HfGeO4 (hafnium germanate) (Cmmm) was studied in MACE-MPA-0 (machine-learned potential), where its ΔE_f equals -2.68 eV/atom.

Heusler MnCo2Si was studied in PBEsol, where its elastic stiffness constant C12 equals 192.6 GPa, its elastic stiffness constant C44 equals 160.1 GPa, its highest spin magnetic moment among all atomic sites equals 2.936 Bohr magnetons, its Poisson's ratio ν_H in the Hill approximation equals 0.289, its polycrystalline longitudinal elastic wave velocity v_l equals 7.232 km s⁻¹ and its speed of sound (shear waves, polycrystal) equals 3.941 km s⁻¹. In experiments on it, the ordered moment is 3.6 μB (L21, for Mn).

Within PBEsol, ordered YSc0.5In0.25Ga0.25N2 (Cm) is found to have an electron effective mass of 0.31 m0.

Within PBE0@PBE, an ultrathin sheet of InGa5Te6 is found to have an ionization potential (IP) of 5.70 eV.

SrSe (Fm-3m) (+3.6% shear strain between [001] and [110]) was studied in PBEsol, where its hole effective mass (harmonic mean over directions) equals 0.416 m0.

Within SevenNet-l3i5 (machine-learned potential), CoPt3Ge4 (Pm) is found to have a softest optical mode frequency at q = 0 (negative if unstable) of 43.24 1/cm.

Within PBEsol, 4H-carborundum (P63mc) (+1% [0001] uniaxial strain, lateral dimensions fixed) (remark: without LO-TO splitting) is found to have a highest optical phonon frequency at Γ of 894 1/cm. In experiments on unstrained SiC (3-layer polytype, F-43m), the highest zone-centre phonon is 795 cm⁻¹ (Raman).

Within PBEsol, Zn2Si2S3Te3 (C2/m) is found to have a cell volume per atom of 21.6 Å³/atom.

Within PBE0@PBE, InAlSe2 (Cm) (+1% uniaxial strain along [100]) is found to have a calculated energy gap of 2.23 eV.

InGa3Al2N6 (Cm) (-1.5% biaxial strain in the (001) plane) was studied in HSE06@PBE, where its calculated energy gap equals 2.83 eV.

Within LAK, HfPb4Ge5 (I-4) is found to have a cell volume per atom of 33.7 Å³/atom.

Within LDA, Mn6AlBSb (P-6) (without spin polarization) (remark: doubtful: it includes the strain energy of another functional's geometry) is found to have an energy referenced to the solution from a ferromagnetic initial guess of 40.80 meV per Mn atom.